{"compound": "ordered AlSe0.5S0.5", "space_group": "R3m", "method": "vdW-DF-cx", "calculated smallest direct gap [eV]": 2.406}
{"compound": "Ga2AlAs3", "space_group": "P3m1", "system": "-0.8% biaxial strain in the (10-10) plane", "method": "PBE+D4", "volume [Å³/atom]": 22.5}
{"compound": "Rh3Al4", "space_group": "Cm", "method": "r2SCAN meta-GGA", "remark": "doubtful: it includes the strain energy of another functional's geometry", "formation energy [eV/atom]": -0.80}
{"compound": "Pb3ZrSn2O9", "space_group": "Pmm2", "system": "+0.5% biaxial strain in the (001) plane", "method": "DFT (PBEsol)", "remark": "doubtful", "hole mass (harmonic mean over directions) [m_e]": 0.779}
{"compound": "ordered Ta0.5Nb0.5W", "space_group": "C2/m", "system": "C2/m order with 44% unlike pairs", "method": "DFT (PBEsol)", "volume [Å³/atom]": 16.5}
{"compound": "CuLi2Sn", "space_group": "Fm-3m", "method": "DFT-LDA", "formation energy [eV/atom]": -0.21}
{"compound": "TaNb2VO10", "space_group": "Pm", "method": "rSCAN", "hole mass (harmonic mean over directions) [m_e]": 2.150}
{"compound": "ordered CoGe0.4Si0.6", "space_group": "P4/mmm", "system": "at 8 GPa", "method": "DFT (PBEsol)", "change in volume [%]": -3.534}
{"compound": "InBr", "space_group": "Cmcm", "system": "+1% uniaxial strain along [100]", "method": "DFT-LDA", "volume [Å³/atom]": 28.4, "experimental value": "unstrained InBr (Cmcm): volume = 32.67 Å³/atom (diffraction)"}
{"compound": "ordered In0.5Al1.5O3", "space_group": "R3", "system": "-2% biaxial strain in the (0001) plane", "method": "PBEsol+D3(BJ)", "energy relative to the unstrained cell [meV/atom]": 12.16, "mean in-plane stress, positive in tension [GPa]": -10.66}
{"compound": "MgZn2O3", "space_group": "Cm", "system": "-2% biaxial strain in the (001) plane", "method": "DFT (PBE)", "hole mass (harmonic mean over directions) [m_e]": 0.714, "energy relative to the unstrained cell [meV/atom]": 6.757, "mean in-plane stress, positive in tension [GPa]": -4.337}
{"compound": "Sr2CrGeO6", "space_group": "Fm-3m", "method": "r2SCAN meta-GGA", "magnetic moment [μB/atom]": 0.20}